Computed values

r2SCAN gives perovskite-type GdRh3B a magnetisation μ0M of 1.00 T and a spin polarization of the density of states at the Fermi level of 17 %. In experiments on GdRh3B (Pm-3m), the saturation moment per atom is 1.374 μB (cubic perovskite, ceramic, 2 K, isothermal magnetisation).